Co3 Fe1 S8 [R-3, No. 148] was studied in DFT-PBEsol, where its formation energy equals -0.6 eV atom⁻¹.
Ba2 O6 Sn1 Ti1 [P4/mmm, No. 123] (under 10 GPa) was studied in DFT (LDA), where its computed smallest valence-to-conduction band gap at the same k-point equals 2.139 eV.
Within DFT-PBE, ErFeIn3Al [P-1] is found to have a cell volume per atom of 21 A^3/atom.
Within SevenNet-0 (machine-learned potential), ordered Ge0.25Si0.75 [Imm2, No. 44] ((010) in-plane biaxial strain of +0.5%) is found to have a lowest Γ-point phonon frequency excluding acoustic modes (imaginary reported as negative) of 94.37 cm⁻¹.
O7 Sc1 Si2 Y1 [C2, No. 5] ((001) in-plane biaxial strain of +0.5%) was studied in DFT-PBE, where its lattice parameter a equals 6.784 angstrom, its unit-cell parameter b equals 8.820 angstrom, its unit-cell edge length c equals 4.713 angstrom, its ρ equals 3.637 g cm⁻³, its mean nearest-neighbour (NN) spacing equals 1.742 angstrom and its shortest Sc nearest-neighbour distance equals 2.131 angstrom.
Within PBE+D3, InGa3N4 [Pm] is found to have a computed electronic band gap of 0.9 eV. Experiment gives InGa3N4 (alloy, P63mc) a band gap of 2.55 eV (film, 105 nm, 295 K, optical transmission).
Al1 In2 O6 Sc1 [Cm, No. 8] ([100] axis strained uniaxially by -3%) was studied in DFT-PBE, where its lattice parameter a equals 11.37 angstrom, its unit-cell parameter b equals 3.192 angstrom, its unit-cell edge length c equals 6.898 angstrom, its ρ equals 5.431 g cm⁻³, its mean nearest-neighbour (NN) spacing equals 1.990 angstrom and its shortest Al nearest-neighbour distance equals 1.811 angstrom.
Within DFT-PBEsol, MgCd [Pm-3m] is found to have a cell volume per atom of 21 A^3/atom. Measurements on MgCd (Pmma) find a volume of 21.31 Å³/atom (diffraction).